Computed values

1. CoPdNi6 (P-6m2): GGA-PBEsol density of electronic states g(E) within roughly 0.2 eV on either side of the Fermi level 1.678 states/eV per atom, DOS spin polarization near E_F -80.03 %, maximum site-projected spin moment 1.893 μ_B
2. SeS (selenium monosulfide) (P1): MGGAC average electron effective mass 0.95 m_0
3. FeVO₄ (iron(III) vanadate) (C2/m): r²SCAN (remark: not the ground state) magnetization M 0.8 μB per atom
4. MnFe₂Si₃ (Cmmm): LDA E_f -0.4 eV/atom
5. Sc2Ir2Al (Immm): GGA-PBEsol lowest ω_opt(Γ) (< 0 if imaginary) 101.9 cm⁻¹
6. Al₄BP₅ (R3m): r²SCAN directionally averaged hole effective mass (harmonic mean) 0.352 m_0
7. W₂TiMoTe₈ (P3m1): rev-vdW-DF2 E_f -0.2 eV/atom
8. Pb₄SnSe₃Te₂ (I4mm), biaxial ε_∥ = -1%, (001) plane: GFN1-xTB (tight binding) strain energy 5.094 meV/atom, half-trace of the in-plane stress tensor (compression negative) -3.094 GPa
9. BaPt₂P (I4₁/amd), biaxial ε_∥ = +3%, (110) plane: MGGAC density of electronic states g(E) within roughly 0.2 eV on either side of the Fermi level 0.249 states/eV per atom
10. CrZn3Se4 (P-43m), no spin: r²SCAN (remark: doubtful: it includes the strain energy of another functional's geometry) energy referenced to the state obtained from a ferromagnetic (FM) initial guess 2229 meV per Cr atom
11. Y₂PdAu₃Ga₄ (P4̄m2): GGA-PBEsol density of electronic states g(E) within roughly 0.2 eV on either side of the Fermi level 0.479 states/eV per atom
12. ZrSe3 (Cmcm): r²SCAN+D3(BJ) longest center-to-vertex distance in the Zr coordination polyhedron 2.878 Å
13. AlAsSe (P2₁/m): MACE-MPA-0+D3(BJ) (machine-learned potential) polycrystalline shear modulus in the Voigt-Reuss-Hill approximation 15.25 GPa, polycrystalline Young's modulus (Hill) 38.31 GPa, ν_VRH 0.256
14. Cr₂ZnN (P6₃/mmc): HSE bulk modulus 195 GPa
15. Ba₄PbSeI₂ (P2/m): PET-OMat-S+D3(BJ) (machine-learned potential) lowest ω_opt(Γ) (< 0 if imaginary) 34.06 cm⁻¹
16. Li2Ta2SeTe3 (P3m1), at 2 GPa: TASK (remark: doubtful) average electron effective mass 0.46 m_0
17. Sc₃Pd₂GaSn₃ (P6̄): TM mean atomic volume 20 Å3/atom
18. Pd₅SnPb (P4/mmm), uniaxial strain ∥ [001]: +0.5%: GGA-PBEsol mean atomic volume 17 Å3/atom
19. FeRhPd2 (P4/mmm): TPSS density of electronic states g(E) within roughly 0.2 eV on either side of the Fermi level 0.828 states/eV per atom, mean magnitude of the group velocity on the Fermi surface 3.627 10⁵ m/s, DOS spin polarization near E_F -6.05 %, maximum site-projected spin moment 3.211 μ_B
20. RuRh₄Ni₅ (P3m1): PET-OMat-S (machine-learned potential) mean atomic volume 13 Å3/atom
21. ScTaNi4Ga2 (P-6m2): r²SCAN mean atomic volume 14 Å3/atom
22. Ti₆InSn (Pm3̄): r²SCAN density of electronic states g(E) within roughly 0.2 eV on either side of the Fermi level 1.457 states/eV per atom
23. Sn₂HfSSe₅ (P3m1): HISS calculated energy gap 1.5 eV
24. Sn6SSeTe4 (P-3m1): GGA-PBEsol mean atomic volume 29 Å3/atom
25. Ti₅Se₄ (I4/m), under 5 GPa pressure: HSE mean atomic volume 17 Å3/atom
26. GeSe₃ (P2₁/m): LDA density of electronic states g(E) within roughly 0.2 eV on either side of the Fermi level 0.073 states/eV per atom
27. PtNiAl₂ (P4/mmm): r²SCAN E_f -0.8 eV/atom
28. VMo₂Si₂C₅ (P3m1): GGA-PBEsol mean atomic volume 11 Å3/atom
29. MgZn₄Se₅ (I4/mmm): r²SCAN density of electronic states g(E) within roughly 0.2 eV on either side of the Fermi level 0.197 states/eV per atom
30. rutile tungsten(IV) oxide, under 1.5 GPa pressure: optB88-vdW mean atomic volume 11 Å3/atom [experiment: WO2 (P21/c) at ambient pressure: volume = 11.09 Å³/atom (diffraction)]
31. MgCdZn₂Te₄ (I4̄m2): HSE density of electronic states g(E) within roughly 0.2 eV on either side of the Fermi level 0.322 states/eV per atom
32. MgZrPd2 (Cmmm): PET-OMAD-S (machine-learned potential) lowest ω_opt(Γ) (< 0 if imaginary) 54.36 cm⁻¹